Simulation summary

InAlSb2 (space group R3m), Ge substituting for Sb (next to 3 Al and 1 In), 1 in 14 / DFT (PBEsol) / substitution energy E$_{sub}$: 0.72 eV
MgZn2O3 (space group P3m1), neutral Mg vacancy, under +0.75% of biaxial strain in the (0001) plane ({111} on the underlying cubic axes), 24-atom cell, from the pure elements / DFT (PBE) / E$_{f}$: 7.88 eV
monoclinic ZrSiO$_{4}$ (space group P2, no. 3) / r2SCAN+D3(BJ)-ATM / mean high-frequency relative permittivity: 2.745 / static refractive index n(0) averaged over directions: 1.657; vs experiment: ZrSiO4 (phase not stated): electronic permittivity = 3.8 (refractive index squared); ZrSiO4 (zircon, I41/amd): refractive index = 1.92 (at 589 nm, 293 K)
(100)-oriented tetragonal PbSrNb$_{2}$O$_{6}$ surface (space group I$\bar{4}$2m, no. 121), film thickness 8.6 Å / DFT (PBE) / work function φ: 3.20 eV
triclinic Cs$_{4}$GaB$_{3}$Se$_{12}$ (space group P1, no. 1) / SevenNet-0 (machine-learned potential) / mean atomic volume: 32.3 Å3/atom
rhombohedral Bi$_{2}$Te$_{2}$Se (space group R$\bar{3}$m, no. 166) / PET-OMat-S+D3(BJ) (machine-learned potential) / mean atomic volume: 31.6 Å3/atom
orthorhombic Rh$_{2}$Sn (space group Pnma, no. 62) / PET-OMAD-S (machine-learned potential) / heat of formation: -0.39 eV/atom
monoclinic Zr$_{2}$NbMoC$_{4}$ (space group C2/m, no. 12) / DFT (PBE) / cell length a: 10.73 Å / b: 3.212 Å / lattice parameter c: 5.565 Å
monoclinic ZrSnHf$_{2}$Si$_{2}$O$_{12}$ (space group C2, no. 5) / DFT (LDA) / average distance from Sn to its 4 nearest neighbors: 1.917 Å / average distance from Zr to its 4 nearest neighbors: 1.943 Å
(001)-oriented cubic NbC surface, film thickness 8.9 Å / DFT (LDA) / DOS within ~0.2 eV of E$_{F}$: 0.403 states/eV per atom
Li6AgZn (space group R-3m), (10-10) surface, 6.5 Å film / DFT (PBE) (remark: doubtful: it includes the strain energy of another functional's geometry) / specific surface energy: 0.80 J m-2
tetragonal SnGeO$_{4}$ (space group I4$_{1}$md, no. 109) / DFT (PBEsol) (remark: doubtful: it includes the strain energy of another functional's geometry) / heat of formation: -1.73 eV/atom
(100)-oriented orthorhombic InAl$_{2}$PAs$_{2}$ surface (space group Imm2, no. 44), film thickness 8.2 Å / AM05 / electron affinity (EA): 4.04 eV
TiNbO4 (space group I-4m2), (100) surface, 7.8 Å film / DFT (LDA) / work function φ: 4.21 eV
ZnSn2O5 (space group Cmcm), (001) surface, 5.1 Å film / revTPSS / theoretical lowest direct bandgap: 0.267 eV
CaZn2Sb2 (space group P-3m1), (11-20) surface, 8.8 Å film / DFT (LDA) / ionization potential (IP): 4.04 eV
(010)-oriented monoclinic Ge$_{2}$Sb$_{2}$Te$_{5}$ surface (space group Cm, no. 8), film thickness 12.2 Å / DFT (PBE) / ionization potential (IP): 4.58 eV
monoclinic Sn$_{3}$SiO$_{8}$ (space group C2/m, no. 12) / DFT (PBEsol) / theoretical density: 6.461 g/cm³ / mean distance to the closest neighbouring atom: 1.902 Å / cell length a: 9.122 Å / b: 6.171 Å / lattice parameter c: 4.677 Å / β (conventional cell): 90.08 °
trigonal In$_{2}$AlPSb$_{2}$ (space group P3m1, no. 156) / PET-MAD-S 1.6 (machine-learned potential) / mean atomic volume: 29.8 Å3/atom
trigonal B$_{2}$NP (space group P3m1, no. 156) / DFT (PBEsol) / heat of formation: -0.32 eV/atom
(100)-oriented orthorhombic ZrTiPt$_{2}$Si$_{2}$ surface (space group Pmn2$_{1}$, no. 31), film thickness 3.9 Å / DFT (PBE) / specific surface energy: 2.04 J m-2
(001)-oriented cubic CsO$_{4}$Cl surface, film thickness 4.0 Å / revTPSS / electron affinity (EA): 1.07 eV
(110)-oriented sphalerite ZnTe surface, film thickness 10.9 Å / WC / electron affinity (EA): 3.62 eV; vs experiment: ZnTe (F-43m): electron affinity = 3.53 eV
(100)-oriented orthorhombic MgFeF$_{4}$ surface (space group Cmmm, no. 65), film thickness 13.4 Å / DFT (PBEsol) / magnetic moment: 0.67 μB/atom